First-principles data

When Li2BeO2 (space group P21/c) is calculated with r²SCAN, the density is 2.37 g/cm³ and the cohesive energy is 4.91 eV/atom. We ran r²SCAN on ScCo$_{4}$Pd (space group P$\bar{6}$m2, hexagonal) and found that its magnetic moment is 1.10 μB per atom. We ran r²SCAN+rVV10 on Ac2Pd7Au3 (space group R3m) (no spin) and found that its formation energy is -0.60 eV per atom. We ran r²SCAN on BeSiN$_{2}$ (space group R3m, rhombohedral) and found that its density is 3.22 g/cm³ and its cohesive energy is 5.74 eV/atom. Experiment gives BeSiN2 (wurtzite, P63mc) a density of 3.24 g/cm³ (calculated from lattice parameters, X-ray). We ran r²SCAN on CsAgC2 (space group P4/mmm) and found that its density is 3.61 g/cm³, its energy above competing phases is 366 meV/atom and its cohesive energy is 4.37 eV/atom. When LaIr$_{3}$Si$_{2}$ (space group Imma, orthorhombic) is calculated with GGA-PBE, the formation energy is -0.95 eV per atom. We ran r²SCAN+rVV10 on K5Pb3As3 (space group Pnma) and found that its formation energy is -0.49 eV per atom. We ran GGA-PBE on NdTa$_{3}$S$_{6}$ (space group P6$_{3}$22, hexagonal) and found that its volume is 21.0 Å³ per atom. When Ba$_{2}$SrCl$_{6}$ (space group Immm, orthorhombic) is calculated with HSE, the theoretical band gap is 6.78 eV. When Tl$_{2}$MnF$_{6}$ (space group F$\bar{4}$3m, cubic) is calculated with r²SCAN+U, the volume is 17.3 Å³ per atom. We ran r²SCAN+rVV10 on Pb$_{2}$SnC$_{12}$F$_{6}$ (space group P1, triclinic) and found that its bulk modulus is 88 GPa. When CsPdF$_{3}$ (space group P6$_{3}$/mmc, hexagonal) is calculated with HSE, the largest atomic moment is 1.41 μB and the magnetisation is 0.09 T. When TiFe (space group P6$_{3}$/mmc, hexagonal) is calculated with r²SCAN, the density is 6.14 g/cm³, the energy above competing phases is 87 meV/atom, the cohesive energy is 4.82 eV/atom and the states at Fermi level is 0.61 per eV per atom. In experiments on TiFe (Pm-3m), the density is 6.5 g/cm³ (298 K, as-cast). When ordered Zr$_{2.5}$Ti$_{0.5}$O (space group Pmm2, orthorhombic) is calculated with r²SCAN, the magnetic moment is 0.00 μB per atom. When LiCaC$_{2}$N (space group R3m, rhombohedral) is calculated with r²SCAN+rVV10, the formation energy is -0.53 eV per atom. When La2Os3B5 (space group C2) is calculated with r²SCAN, the volume is 14.6 Å³ per atom. When TlCu3S2 (space group P-3m1) is calculated with HSEsol, the theoretical least direct gap is 1.73 eV, the density is 5.57 g/cm³ and the energy above competing phases is 37 meV/atom. We ran r²SCAN on orthorhombic Ir-Bi compound IrBi2 (space group #60) and found that its magnetic moment is 0.00 μB per atom. We ran G0W0 with the Wannier-Mott model (from r²SCAN) on LiZn$_{2}$InSe$_{4}$ (space group Pc, monoclinic) and found that its energy of the lowest direct exciton by G0W0 and the Bethe-Salpeter equation is 2.69 eV. When Bi$_{6}$MgZr$_{6}$F$_{44}$ (space group F$\bar{4}$3m, cubic) is calculated with PBE0, the formation energy is -3.28 eV per atom. We ran r²SCAN on Pa$_{3}$Ge$_{7}$Si$_{2}$ (space group Amm2, orthorhombic) and found that its formation energy is -0.30 eV per atom. When KCaCo$_{2}$N$_{2}$ (space group P$\bar{4}$m2, tetragonal) (double counting: fixed, kelvin: 600) is calculated with PBEsol+DMFT at 600 K with a fixed double counting, paramagnetic, the paramagnet's gap by DMFT is 0.0 eV, the paramagnet's largest lasting local moment along one axis by DMFT is 1.6 μB and the largest instantaneous local moment along one axis by DMFT is 1.87 μB. When CdXe$_{2}$Br$_{2}$ (space group P$\bar{3}$m1, trigonal) is calculated with rev-vdW-DF2, the volume is 39.1 Å³ per atom. When FeAsO$_{4}$ (space group F$\bar{4}$3m, cubic) is calculated with r²SCAN+U, the formation energy is -1.44 eV per atom. In the lab, FeAsO4 (P21/c) shows a formation enthalpy of -899 kJ/mol (298.15 K, calorimetry).